With optB88-vdW, we obtain for InBiSe2 (R3m, #160) (uniaxially strained by +1.5% along [1-100], zero transverse strain) (remark: doubtful: the k-points may have missed a band edge, or a crossing of bands) a theoretical Eg^dir of 0.563 eV. With r²SCAN, we obtain for C4H6O2 (Fdd2, #43) a theoretical Eg^dir of 5.397 eV. With AM05, we obtain for y-Y2Si2O7 a theoretical Eg^dir of 5.455 eV. Calculations on YbBr2 (Pnnm, #58) with HSE (remark: 4f levels left out) yield a theoretical Eg^dir of 5.771 eV, a polycrystalline shear modulus in the Voigt-Reuss-Hill approximation of 12.06 GPa, a Hill Young's modulus EH of 30.18 GPa, a Hill-averaged Poisson ratio of 0.252, a speed of sound (longitudinal, polycrystalline) of 2.536 km s⁻¹ and a polycrystalline shear wave velocity of 1.461 km s⁻¹. With HSE03, we obtain for C12H32N2Se9 (C2, #5) a theoretical Eg^dir of 2.307 eV. Calculations on C4H10Se (P1, #1) with HSE06+D3(BJ) yield a theoretical Eg^dir of 4.750 eV. With HSE06+D3(BJ), we obtain for C2I4O2Pt2 (C2/c, #15) (-2.25% biaxial strain parallel to (001)) a theoretical Eg^dir of 2.610 eV. Calculations on BaTiSe3 (P3m1, #156) with HSE yield a theoretical Eg^dir of 1.274 eV. In experiments on BaTiSe3 (P31c), the band gap is 0.2 eV (lowest absorption edge in polarised infrared transmission). Calculations on RbKZnSe (F-43m, #216) (keeping the RbKZnTe lattice) with DD-r²SCANH yield a theoretical Eg^dir of 2.764 eV. Calculations on Mg2SnZnO4 (P2/m, #10) (under an applied pressure of 16 GPa) with SOGGA (remark: doubtful: the gap is so narrow that the bands may be crossed or inverted) yield a theoretical Eg^dir of 1.055 eV. Calculations on rhombohedral S (R-3, #148) ((11-20) in-plane biaxial strain of -2.25%, no out-of-plane cell relaxation) with r²SCAN+D3(BJ) yield a theoretical Eg^dir of 2.217 eV. With r²SCAN, we obtain for Ca4TeSF4 (Cmmm, #65) (uniaxial [010] strain of +1.2%) a theoretical Eg^dir of 3.172 eV.